| Crystal | Symmetry | System | Method | Volume [Å³ per atom] | expt. |
|---|---|---|---|---|---|
| O5Ta2 | Pmmn | under biaxial strain of +0.8% in the (100) plane | PET-OMAD-S (machine-learned potential) | 13.9 | unstrained O5Ta2 (Pmmm): volume = 12.73 Å³/atom (diffraction) |
| BeZnSTe | R3m | -0.8% uniaxial strain along [0001] | r²SCAN | 21.3 | - |